According to PW91, MnNbZr [Imma] (under uniaxial strain of +1.6% in the [001] direction, other dimensions fixed) has a magnetic moment per atom of 0.11 μB/atom.
According to PBE+D3(BJ), Ti2Se3Te [P3m1] (biaxially strained by -0.5% in the (0001) plane) has a calculated band-gap energy of 0.00 eV.
At the GGA-PBE level, Cd2Pt2VCr [Cm] shows a magnetic moment per atom of 0.00 μB/atom.
At the GGA-PBE level, Pb2TeS [Imma] shows a V/N of 31.5 Å³ per atom.
According to GGA-PBE, zinc-blende CuCl [F-43m] (+1.5% biaxial strain in the (110) plane, other dimensions held) (remark: without LO-TO splitting) has a highest phonon wavenumber at q = 0 (without LO–TO splitting) of 117 cm-1. When unstrained CuCl (F-43m) is measured, the highest zone-centre phonon is 166 cm⁻¹ (4.2 K, inelastic neutron scattering).
At the rSCAN level, cubic perovskite CaSnO3 [Pm-3m] shows a V/N of 13.0 Å³ per atom. In experiments on it, the volume is 10.97 Å³/atom (diffraction).
According to SCAN, VTaC2 [P-6m2] has a DOS within ~0.2 eV of EF of 0.545 states/eV per atom and a mean Fermi speed of 4.653 10⁵ m/s.
According to PET-OMat-S (machine-learned potential), W3Hf2Si10 [C2/m] has a V/N of 14.6 Å³ per atom.